{"formula": "CaCuPtSi2", "sg": "I-4m2", "case": "+2.4% biaxial (001) strain at constant perpendicular cell length", "xc": "r²SCAN", "mean distance to the nearest neighbour [Å]": 2.600, "shortest distance from Si to its first shell of neighbours [Å]": 2.440, "longest distance from Si to its first shell of neighbours [Å]": 2.450}
{"formula": "Ba2InO3F", "sg": "P4/nmm", "xc": "optB86b-vdW", "computed band gap [eV]": 2.2, "lab value": "band gap 4.28 eV (powder, diffuse reflectance)"}
{"formula": "Cs2ScInTe4", "sg": "C2", "xc": "PBEsol", "volume [Å³/atom]": 42}
{"formula": "YNiB2", "sg": "Amm2", "case": "under uniaxial strain of +0.75% in the [100] direction", "xc": "HSEsol", "computed band gap [eV]": 0.0}
{"formula": "Cd2GeSiAs4", "sg": "I-4", "xc": "r²SCAN", "electron effective mass [m_e]": 0.05}
{"formula": "Mo3NbN4", "sg": "I4/mmm", "xc": "HSE06", "volume [Å³/atom]": 10}
{"formula": "gamma-GaSe", "sg": "R3m", "case": "+1.6% uniaxial strain along [11-20]", "xc": "HSE06+D3", "remark": "without LO-TO splitting", "highest zone-center phonon [cm-1]": 309, "lab value": "unstrained GaSe (γ, R3m): highest zone-centre phonon 307.4 cm⁻¹ (single crystal, 298 K, A1 mode, Raman scattering)"}
{"formula": "MnRhTe", "sg": "F-43m", "xc": "HSE06", "remark": "without LO-TO splitting", "highest zone-center phonon [cm-1]": 194}